- MgSiO3 ilmenite: DFT-PBEsol (remark: without LO-TO splitting) highest-frequency Γ mode without LO–TO splitting 773 cm-1 [experiment: highest zone-centre phonon 802 cm⁻¹ (powder, 293 K, Raman spectroscopy)]
- ScPdAuSn [F-43m]: MS-PBEl ΔE_f -0.8 eV per atom